Calculated properties

- B1 CaTe: r²SCAN atomic volume 32.5 A^3/atom; vs observed: volume 31.93 Å³/atom (diffraction)